Simulation summary

## Al1 As1 B1 N1 (P-6m2)
PBE+D3(BJ) results
shear modulus (VRH average): 46.06 GPa
VRH-averaged elastic modulus E: 116.1 GPa
elastic stiffness constant C11: 400.5 GPa
elastic stiffness constant C12: 144.2 GPa
elastic stiffness constant C13: 5.25 GPa

## platinum
PBE+SOC results
DOS at the Fermi level: 1.599 states/eV per atom
mean magnitude of the group velocity on the Fermi surface: 3.926 10⁵ m/s

## NaLiNb2O6 (R3), -2.4% uniaxial strain along [0001]
DFT (PBEsol) results
direction-averaged hole mass mh (harmonic mean): 2.573 m0
strain energy per atom: 3.759 meV/atom
uniaxial stress (tension positive): -4.287 GPa

## wurtzite AlN (P63mc), -0.5% biaxial strain in the (10-10) plane
GW (G₀W₀@PBE) results
calculated bandgap: 5.68 eV
observed: unstrained AlN (wurtzite, P63mc): band gap = 6.28 eV (300 K)

## Se1 Te1 W1 (P6_3mc)
GW (G₀W₀@PBE) results
calculated bandgap: 1.07 eV

## YScAlN3 (Imm2)
DFT (PBE) results
ΔEf: -1.47 eV/atom

## InSe, sheet
DFT-LDA results
EA: 4.85 eV

## h-magnesium oxide (P6_3/mmc), pressurized to 12 GPa
DFT (PBEsol) results
unit-cell edge length a: 3.400 Å
length of lattice vector c: 4.095 Å
density ρ: 3.265 g/cc
average nearest-neighbor distance: 1.963 Å
min. O–1NN distance: 1.963 Å
longest O bond length in the first coordination shell: 2.047 Å
observed: MgO (periclase, Fm-3m) at ambient pressure: density = 3.6 g/cm³ (specific gravity)

## HfZr2TiS8 (I-42m)
DFT (PBEsol) results
ΔEf: -1.34 eV/atom

## Cu3 Ni1 (I4/mmm), uniaxially strained by +1% along [100]
DFT (PBEsol) results
mean magnitude of the group velocity on the Fermi surface: 5.617 10⁵ m/s
strain energy per atom: 0.334 meV/atom
uniaxial stress (tension positive): 1.094 GPa

## rutile-type tantalum dioxide, pressurized to 9 GPa
MACE-MPA-0 (machine-learned potential) results
mean atomic volume: 11.6 Å^3/atom
observed: TaO2 (I41/a) at ambient pressure: volume = 11.31 Å³/atom (diffraction)

## Pt3 Sn2 Zn3 (Pmm2)
DFT (PBE) results
remark: doubtful: it includes the strain energy of another functional's geometry
ΔEf: -0.27 eV/atom

## Mg2 O6 Si1 Ti1 (R3), uniaxially strained by +3% along [0001]
rigid-ion Morse (force field) results
remark: without LO-TO splitting
highest Γ-point phonon frequency: 835 1/cm

## wurtzite zinc sulfide
MACE-MPA-0 (machine-learned potential) results
mean atomic volume: 20.3 Å^3/atom
observed: volume = 19.81 Å³/atom (diffraction)

## O1 Se1 Zr1 (P4/nmm)
DFT (PBE) results
shear modulus (VRH average): 76.78 GPa
VRH-averaged elastic modulus E: 195.4 GPa
elastic stiffness constant C11: 241.2 GPa
elastic stiffness constant C12: 123.9 GPa
elastic stiffness constant C13: 94.52 GPa

## H1 Se1 Y1 (P-6m2), uniaxially strained by +2.4% along [11-20]
DFT-LDA results
mean atomic volume: 15.9 Å^3/atom

## Cu2NBr (P-4m2)
SevenNet-l3i5 (machine-learned potential) results
mean atomic volume: 16.9 Å^3/atom

## Bi1 Sb1 Te3, nanosheet, biaxially strained in plane by -1%
GLLB-SC results
calculated minimum direct energy gap: 1.723 eV

## SnSi5C6 (Cm)
DFT (PBEsol) results
direction-averaged hole mass mh (harmonic mean): 0.737 m0

## Ga1 In3 P1 Sb3 (Pmm2)
DFT (PBE) results
ΔEf: -0.11 eV/atom

## zinc tungstate (P2/c)
DFT (PBEsol) results
min. Zn–1NN distance: 2.036 Å
longest Zn bond length in the first coordination shell: 2.190 Å

## BST50 (Fm-3m), +1.5% (001) biaxial strain
r2SCAN meta-GGA results
density ρ: 5.470 g/cc
average nearest-neighbor distance: 2.149 Å
min. Ba–1NN distance: 2.806 Å
longest Ba bond length in the first coordination shell: 2.840 Å
strain perpendicular to the (001) plane: -0.952 %

## spinel ZnCr2S4 (Fd-3m), -0.5% uniaxial strain along [001]
PBE0 results
net magnetization: 0.86 μB per atom
observed: unstrained ZnCr2S4 (Fd-3m): saturation moment per atom = 0.8571 μB (single crystal, in a saturating field, 1.5 K, pulsed-field magnetisation)

## ordered Ga0.75Al0.25P (P-4m2)
DFT (PBEsol) results
shear modulus (VRH average): 51.18 GPa
VRH-averaged elastic modulus E: 127.9 GPa
elastic stiffness constant C11: 162.9 GPa
elastic stiffness constant C12: 31.47 GPa
elastic stiffness constant C13: 61.52 GPa

## ordered Mg0.5Zn0.5O (R-3m), -2% (0001) biaxial strain
DFT (PBE) results
direction-averaged hole mass mh (harmonic mean): 1.060 m0
strain energy per atom: 9.094 meV/atom
mean in-plane stress σ∥ (positive = tensile): -7.327 GPa

## B2 AuZn (Pm-3m), at 4 GPa
PET-OMat-S (machine-learned potential) results
remark: without LO-TO splitting
highest Γ-point phonon frequency: 144 1/cm

## ordered Hf0.75Zr0.25Se2 (Immm)
DFT (PBE) results
ΔEf: -1.19 eV/atom

## Hf3ZrO8 (I-42m), -2% uniaxial strain along [001]
PW91 results
me*: 0.78 m0

## strontium plumbate (Cmcm)
SevenNet-0 (machine-learned potential) results
ΔEf: -1.76 eV/atom
observed: SrPbO3 (Pnma): formation enthalpy = -949.4 kJ/mol, or -1.968 eV/atom (powder, 298.15 K, isoperibol solution calorimetry in 6M HCl)

## Mo1 N2 Nb1 (Cm), +2% biaxial strain parallel to (001), zero out-of-plane strain
revPBE results
DOS within ~0.4 eV of EF: 0.397 states/eV per atom

## O3 Pd1 Sr2 (Immm), -1.5% (100) biaxial strain
r2SCAN meta-GGA results
remark: without LO-TO splitting
highest Γ-point phonon frequency: 692 1/cm

## Cu3 Mn1 Sb2 (P4mm)
PW91 results
DOS within ~0.2 eV of EF: 0.396 states/eV per atom
spin polarization P close to the Fermi level: -15.57 %
maximum local spin moment: 3.492 μB